{"compound": "Mn₂PdAu₃", "space_group": "#65", "system": "neutral gold on the palladium site, 36-atom cell, from the pure elements", "method": "r2SCAN", "formation energy E_f [eV]": 0.57}
{"compound": "Ti₄CrN₅", "space_group": "#166", "system": "neutral titanium monovacancy (site 1 of 2), 40-atom cell", "method": "HSEsol", "net spin magnetisation per cell [μ_B]": 8.33, "largest local magnetic moment (spin contribution) [μ_B]": 2.393}
{"compound": "TaTi5O12", "space_group": "C2/m", "method": "HISS", "remark": "doubtful: the cell isn't fully relaxed", "density of electronic states g(E) within roughly 0.4 eV on either side of the Fermi level [states/eV per atom]": 0.195}
{"compound": "ScCo4Au", "space_group": "F-43m", "method": "PBEsol", "density of electronic states g(E) within roughly 0.4 eV on either side of the Fermi level [states/eV per atom]": 1.235, "near-EF spin polarization [%]": -71.43, "largest local magnetic moment (spin contribution) [μ_B]": 1.472}
{"compound": "NaSr₃Sb₂H(1 0 0) slab", "space_group": "#71", "system": "11.8 Å film", "method": "r2SCAN+SOC", "calculated band gap [eV]": 0.00}
{"compound": "Sn5S6Se4", "space_group": "C2/m", "method": "r2SCAN+D3(BJ)", "calculated minimum direct band gap [eV]": 1.304, "experimental value": "SnS1.2Se0.8 (alloy, P-3m1): optical gap 1.71 eV (300 K, piezoreflectance)"}
{"compound": "CdSnCl6", "space_group": "R-3", "system": "(11-20) surface, 9.4 Å film", "method": "r2SCAN", "calculated minimum direct band gap [eV]": 1.644}
{"compound": "MgCdZn₂SeS₃", "space_group": "#8", "method": "PBEsol", "enthalpy of formation [eV per atom]": -0.84}
{"compound": "Fe3Si", "space_group": "Fm-3m", "system": "Au substituting for Si, 1 in 8", "method": "optPBE-vdW", "remark": "doubtful: it includes the strain energy of another functional's geometry", "substitution energy E_sub [eV]": 2.54}
{"compound": "CuFeCoSnGe", "space_group": "#51", "method": "HSE06", "remark": "doubtful", "volume [Å^3/atom]": 15.3}
{"compound": "Rb₂NbBr₄I₂", "space_group": "#139", "system": "neutral iodine monovacancy, 36-atom cell, from the pure elements", "method": "rev-vdW-DF2", "remark": "doubtful: it includes the strain energy of another functional's geometry", "formation energy E_f [eV]": 2.46}
{"compound": "perovskite Ti₃AlC", "system": "magnesium on the aluminum site, 1 in 8", "method": "PET-OMat-S (machine-learned potential)", "substitution energy E_sub [eV]": 1.15}
{"compound": "Ca₂YCu₂", "space_group": "#127", "system": "neutral yttrium monovacancy, 30-atom cell, from the pure elements", "method": "MACE-MPA-0 (machine-learned potential)", "formation energy E_f [eV]": 0.98}
{"compound": "LaPtAuAl₂", "space_group": "#129", "method": "r2SCAN", "volume [Å^3/atom]": 20.2}
{"compound": "La₅PdCu₂", "space_group": "#69", "method": "HISS", "density of electronic states g(E) within roughly 0.4 eV on either side of the Fermi level [states/eV per atom]": 0.966}
{"compound": "Mn₂PtNi₉", "space_group": "#65", "method": "PBEsol", "enthalpy of formation [eV per atom]": -0.06}
{"compound": "CoHfF₆", "space_group": "#148", "method": "PBEsol", "remark": "doubtful", "calculated largest spacing between adjacent energy levels near the Fermi level [eV]": 1.042, "calculated energy separation between the highest filled and lowest empty states [eV]": 0.313}
{"compound": "VW₇Mo₄Pd₄", "space_group": "#107", "method": "HSE06", "enthalpy of formation [eV per atom]": 0.03}
{"compound": "YSiTe3", "space_group": "P-31m", "system": "sheet, 1 layer", "method": "LDA+SOC", "remark": "doubtful: it includes the strain energy of another functional's geometry", "enthalpy of formation [eV per atom]": -0.67}
{"compound": "NiCuS₄", "space_group": "#15", "system": "two-dimensional crystal, 1 layer", "method": "PET-OMat-S (machine-learned potential)", "remark": "doubtful: it includes the strain energy of another functional's geometry", "enthalpy of formation [eV per atom]": -0.14}
{"compound": "Sc₂Ge₂Se₅(0 1 0) slab", "space_group": "#8", "system": "10.9 Å film", "method": "LDA", "remark": "doubtful: it includes the strain energy of another functional's geometry", "surface energy σ [J m-2]": 0.41}
{"compound": "Hf₄Pd₄Te₁₅Cl", "space_group": "#156", "method": "optB88-vdW", "density of electronic states g(E) within roughly 0.4 eV on either side of the Fermi level [states/eV per atom]": 0.397}
{"compound": "SrPdZnSn₂", "system": "slab cut parallel to the (100) plane, about 9 Å thick (on the ordered crystal's own axes)", "method": "HSE12s+SOC", "remark": "doubtful", "density of electronic states g(E) within roughly 0.2 eV on either side of the Fermi level [states/eV per atom]": 0.459}
{"compound": "PuNiC2", "space_group": "Amm2", "system": "(010) surface, 4.5 Å film", "method": "r2SCAN", "surface energy σ [J m-2]": 1.88}